compound, symmetry, case, observed, theory, remark, result
Mo2S3Se, P3m1, +2.4% uniaxial strain along [11-20], -, GFN1-xTB (tight binding), doubtful: it relaxed to a cell whose proportions differ from the given one's by over 8%, "strain energy Es 4.124 meV per atom; uniaxial stress (+ tensile, − compressive) 2.904 GPa"
Sr2Ag5Cd5, P-6m2, -, -, SevenNet-l3i5 (machine-learned potential), -, lowest zone-center optical phonon frequency (negative if imaginary) 33.04 cm-1
Zn2SnSiO6, R3, -, -, DFT-PBEsol, -, length of lattice vector a 5.078 Å; c 13.69 Å; theoretical density 6.090 g/cm³; mean distance to the closest neighbouring atom 1.876 Å; minimum first-shell distance around O 1.787 Å; longest center-to-vertex distance in the O coordination polyhedron 2.033 Å
hexagonal EuAgAs, P63/mmc, -, volume 23.86 Å³/atom (diffraction), DFT-PBE, -, volume per atom 23.8 Å³ per atom